HfSSe (P3m1) was studied in LDA (VWN), where its electronic density of states near the Fermi level (within about 0.4 eV) equals 0.294 states/eV per atom.

LaYSeS (R3m) was studied in PBEsol, where its cell volume per atom equals 23.7 Å^3/atom.

HfTaVC2 (C2) was studied in PET-MAD-S 1.6 (machine-learned potential), where its highest Gamma-point phonon wavenumber of the calculated cell equals 787.0 cm^-1 and its energy of mixing ΔE_mix (reference states: HfV2C2 and HfTa2C2, both in space group Immm) equals 32.69 meV atom⁻¹.

Within PBEsol, IrIn6 (P4/mmm) (at p = 3 GPa) is found to have a min. optical phonon freq. at Γ (imag. as negative) of 40.90 cm^-1.

Al7P5As2 (R3m) was studied in r2SCAN, where its formation enthalpy equals -0.71 eV per atom.

PbSn4Se5 (R-3m) was studied in r2SCAN, where its min. optical phonon freq. at Γ (imag. as negative) equals -45.48 cm^-1.

Within r²SCAN+rVV10, YScIn2N4 (C2/m) ((001) in-plane biaxial strain of +1.2%) is found to have a strain energy E_s of 3.620 meV atom⁻¹ and an average in-plane stress (σ_xx + σ_yy)/2 (tensile > 0) of 3.710 GPa.

Within HSE12s, Sr2AgAuPSb (Cm) (remark: doubtful) is found to have an electronic density of states near the Fermi level (within about 0.4 eV) of 0.049 states/eV per atom.

Mg2CdZn2Se5 (R3m) ((0001) biaxial strain, ε_∥ = +1.5%, ε_⊥ = 0) was studied in HSE06, where its computed bandgap equals 2.14 eV.

WTaC2 (Pmm2) was studied in LDA, where its formation enthalpy equals -0.22 eV per atom.

Within HSE06, yttrium orthoborate (YBO3) (P21/m) (at the lattice parameters of LaBO3) is found to have a computed direct band gap of 6.110 eV.

BaAu2Te2 (I4/mmm) was studied in HSE06, where its computed direct band gap equals 0.900 eV.

Sr3BiO (Pm-3m) was studied in HSEsol, where its electronic density of states near the Fermi level (within about 0.2 eV) equals 0.470 states/eV per atom.

Within MACE-MPA-0 (machine-learned potential), Be2Sn2BiSb3 (C2) is found to have an incompressibility of 55 GPa.

MgScTiCSn (Pmmm) (+2.25% axial strain in the [010] direction) was studied in MACE-MPA-0 (machine-learned potential) (remark: without LO-TO splitting), where its highest-frequency Γ mode without LO–TO splitting equals 423 cm^-1.

MgHfIrAl (F-43m) was studied in r2SCAN, where its min. optical phonon freq. at Γ (imag. as negative) equals 140.3 cm^-1, its average ε_∞ equals 16.42, its long-wavelength index of refraction (isotropic average) equals 4.052 and its optical birefringence (extraordinary minus ordinary) equals 0.000.

Zn2ZrTiO6 (R3) was studied in N12, where its formation enthalpy equals -2.44 eV per atom.

Sc2Ru3Ni (R-3m) was studied in HSE06, where its computed bandgap equals 0.00 eV.

barium fluosilicate (BaSiF6) (Fm-3m) was studied in SevenNet-0 (machine-learned potential), where its cell volume per atom equals 20.3 Å^3/atom. Experiment gives BaSiF6 (R-3m) a volume of 13.08 Å³/atom (diffraction).

Within r2SCAN, In3AlSb2As2 (R3m) ((0001) in-plane biaxial strain of +2.4%) is found to have a min. optical phonon freq. at Γ (imag. as negative) of 31.23 cm^-1.

Within PBEsol+SOC, Fe3Rh4Ge (P4/mmm) (at p = 8 GPa) is found to have a magnetic moment of 1.47 Bohr magnetons per atom.

Within r2SCAN, Ta6AgPd3 (Amm2) is found to have a cell volume per atom of 16.9 Å^3/atom.

Ga7N3Sb3As (P1) was studied in r2SCAN, where its cell volume per atom equals 18.9 Å^3/atom.

ZnAl2TiO6 (R3) was studied in MACE-MPA-0 (machine-learned potential), where its elastic modulus C44 equals 71.32 GPa, its highest Gamma-point phonon wavenumber of the calculated cell equals 692.3 cm^-1, its Voigt-Reuss-Hill Poisson ratio ν_VRH equals 0.300, its longitudinal acoustic velocity (polycrystalline average) equals 8.170 km s⁻¹, its polycrystalline shear wave velocity equals 4.366 km s⁻¹ and its Debye temperature from elastic wave velocities equals 682.9 K.